Within PBEsol, AlHgITe [P3m1] (remark: doubtful: it relaxed to a cell whose proportions differ from the given one's by over 8%; without LO-TO splitting) is found to have a top optical phonon of 410 cm⁻¹.
AgCl4Cu3 [I-42m] (+1.6% biaxial strain in the (001) plane) was studied in MACE-MPA-0+D3(BJ) (machine-learned potential), where its energy relative to the unstrained cell equals 0.513 meV/atom and its mean in-plane stress, positive in tension equals 0.249 GPa.
Experimentally, CoPt (P4/mmm) has an ordered moment of 1.7 μB (for Co, on a powder). Within PBEsol, CoPt [P4/nmm] is found to have an elastic constant C12 of 125.9 GPa, an elastic constant C13 of 196.1 GPa, an elastic constant C33 of 346.0 GPa, an elastic constant C44 of 133.2 GPa, a largest spin moment on one atom of 1.845 μB and a Poisson's ratio (Hill average) of 0.305.
BaMg5P4 [P-3m1] (+2.25% uniaxial strain along [1-100]) was studied in PBEsol, where its volume equals 22 Å³ per atom.
CsRbNa2Se2 [P4mm] was studied in r2SCAN, where its mean electron mass equals 0.27 electron masses.
Within PET-OMAD-S (machine-learned potential), In4GaNAs4 [I-4] is found to have a volume of 24 Å³ per atom.
Cl4Cs2Yb [I4/mmm] was studied in PBEsol (remark: doubtful), where its lattice constant a equals 5.267 Å, its shortest distance from Cl to its first shell of neighbours equals 2.634 Å and its longest distance from Cl to its first shell of neighbours equals 2.666 Å.
Within HSE06, L12 AgPt3 (+1.6% uniaxial strain along [001], other dimensions held) is found to have a mean Fermi velocity of 5.434 10⁵ m/s, an energy relative to the unstrained cell of 3.319 meV/atom and a uniaxial stress, positive in tension of 4.135 GPa.
Within HSEsol, Ga4N3P [P3m1] is found to have a calculated band gap of 0.0 eV.
As measured, unstrained CdTe (F-43m) has a highest zone-centre phonon of 141 cm⁻¹ (Raman scattering). Within PBEsol, cubic CdTe (+2% uniaxial strain along [001]) (remark: without LO-TO splitting) is found to have a top optical phonon of 142 cm⁻¹.
CSi [P3m1] (-1.5% uniaxial strain along [11-20]) was studied in PET-OMAD-S (machine-learned potential), where its lowest optical phonon at the zone centre (negative if imaginary) equals 159.4 cm⁻¹.
Within PBEsol, LaO8Si2Ta [I-4] (remark: doubtful) is found to have a mean electron mass of 3.14 electron masses.
alpha-OPb [P4/nmm] (-0.8% uniaxial strain along [100]) was studied in rVV10, where its energy relative to the unstrained cell equals 0.014 meV/atom and its uniaxial stress, positive in tension equals -0.028 GPa.
Within PET-MAD-S 1.6 (machine-learned potential), F6HgLiRb [P312] (on the lattice of KLiHgF6) is found to have a lowest optical phonon at the zone centre (negative if imaginary) of 66.81 cm⁻¹.
LuO8V2Y [I-4] was studied in PBEsol, where its lowest optical phonon at the zone centre (negative if imaginary) equals 126.0 cm⁻¹.
Within PBEsol, K3LuBr6 [C2/m] is found to have an energy of formation of -1.9 eV per atom.